Formula	Symmetry	Case	Functional	Remark	Result	measured
ordered Hf$_{0.5}$Zr$_{0.5}$O$_{2}$	P$\bar{1}$	Zr$_\text{i}$, in the growth that favours it most	r²SCAN with HSE06 band edges	further charges may be stable	formation energy with Fermi level in mid gap 0.75 eV	-
triclinic RbSb$_{2}$(PO$_{4}$)(SO$_{4}$)$_{2}$	P$\bar{1}$	holes	r²SCAN+SOC	-	highest power factor over relaxation time (600 K) 11 ×10¹⁰ W/(m K² s); highest power factor over relaxation time (900 K) 12 ×10¹⁰ W/(m K² s)	-
Sc2TiAuO	P4/mmm	-	r2SCAN meta-GGA	-	field gradient Vzz (Au) 6.04 ×10²¹ V/m²; field gradient's asymmetry (Au) 0.00; quadrupole coupling size (Au) 79.9 MHz; highest NQR line (Au) 40.0 MHz	-
alpha-GeTe	R3m	-	r²SCANh	-	bulk modulus 32 GPa	bulk modulus = 36.7 GPa (resonant ultrasound spectroscopy at room temperature)
monoclinic MgMnP$_{4}$O$_{12}$	C2/c	at 300 K	r²SCAN+U	-	heat capacity weighted anharmonic linewidth percent of frequency 2.6	-
monoclinic WO$_{3}$	P2$_{1}$/c	Gd$_\text{W}$, site 4e at 0.03 0.03 0.28, in the growth that favours it most	r²SCAN with HSE06 band edges	-	formation energy with Fermi level at valence band top (charge +3) 2.66 eV; formation energy with Fermi level at valence band top (charge -3) 9.63 eV	-
Cs6ScS4	P63mc	-	r²SCAN+rVV10	-	net moment 0.00 μB per atom	-
Hf2ON2	P1	Nb on Hf's site, site 1a at 0.51 0.0 0.49	r²SCAN with HSE06 band edges	-	transition level below conduction band (+1/0) 0.52 eV; transition level above valence band (0/-1) 2.77 eV; transition level below conduction band (0/-1) 0.38 eV	-
orthorhombic NbCoNi$_{2}$	Amm2	-	r²SCAN+SOC	-	magnetic anisotropy constant 0.054 MJ/m³; magnetic anisotropy energy 0.016 meV per magnetic atom	-
monoclinic Ca$_{2}$PtZn$_{2}$	C2/m	-	r2SCAN meta-GGA	-	field gradient Vzz (Pt) -12.5 ×10²¹ V/m²; field gradient's asymmetry (Pt) 0.29	-
trigonal Bi$_{2}$In$_{2}$Se$_{5}$	P$\bar{3}$m1	-	r²SCAN+SOC	The undoped crystal's own electrons and holes change the coefficient by 10 μV/K or more up to 10²⁰ per cm³ at 300 K, up to 10²¹ at 600 K and up to 10²¹ at 900 K, and the second set's often at heavier doping and lower temperature too. Those values, of which some even have their sign reversed, hang on the overlap, and on giving electrons and holes the same relaxation time. r2SCAN can close a real gap. HSE06 gives these bands no gap	undoped Seebeck coefficient with scattering by density of states (300 K) 8 μV/K	-
K2NaBP2	C2/m	-	r²SCAN+SOC	-	undoped Seebeck coefficient (best conducting, 900 K) 483 μV/K; undoped Seebeck coefficient (second, 900 K) -942 μV/K; undoped Seebeck coefficient (third, 900 K) -712 μV/K	-
Mn3Ni2Pt3	Immm	-	r²SCAN+SOC	-	orbital moments (spins along a, Ni) 0.015 μB	-
α-Bi$_{2}$O$_{3}$	-	Va$_\text{Bi}$, site 4e at 0.02 0.18 0.36	HSE06 hybrid DFT	-	transition level above valence band (0/-3) 0.91 eV; transition level below conduction band (0/-3) 2.46 eV	-
SrIrGa2	Cmcm	193Ir Mössbauer spectrum	r2SCAN meta-GGA	-	quadrupole splitting (Ir) 2.63 mm/s; field gradient Vzz (Ir) 17.1 ×10²¹ V/m²; field gradient's asymmetry (Ir) 0.01	-
orthorhombic SrYAgTe$_{2}$S	Cmcm	-	r²SCAN+SOC	The undoped crystal's own electrons and holes change the coefficient by 10 μV/K or more up to 10¹⁸ per cm³ at 900 K, and the second set's often at heavier doping and lower temperature too. Those values hang on the gap, and on giving electrons and holes the same relaxation time. r2SCAN usually makes a gap too narrow. HSE06 gives these bands a gap of 1.39 eV	undoped Seebeck coefficient (a, 600 K) 5 μV/K	-